Computed values

Within MN15-L, Bi2SnMg (P4/mmm) (on the lattice of CdSnBi2) (remark: doubtful) is found to have a DOS within ~0.2 eV of E_F of 0.540 states/eV per atom and a Fermi velocity averaged over the Fermi surface of 7.423 10⁵ m/s.
NiSi (Pmmn) (+3.38% shear strain between [001] and [010]) was studied in LDA, where its DOS within ~0.2 eV of E_F equals 0.281 states/eV per atom and its Fermi velocity averaged over the Fermi surface equals 5.859 10⁵ m/s.
ZnMn4Hf (F-43m) was studied in LDA, where its DOS within ~0.2 eV of E_F equals 1.186 states/eV per atom.
Ni (Fm-3m) (+1% biaxial strain in the (110) plane) was studied in LDA (VWN), where its DOS within ~0.2 eV of E_F equals 1.742 states/eV per atom, its Fermi velocity averaged over the Fermi surface equals 2.741 10⁵ m/s, its spin polarization ratio near the Fermi energy equals -79.65 % and its maximum site-projected spin moment equals 0.615 μ_B. Measurements on unstrained Ni (Fm-3m) find an ordered moment of 0.62 μB (for Ni, neutron scattering).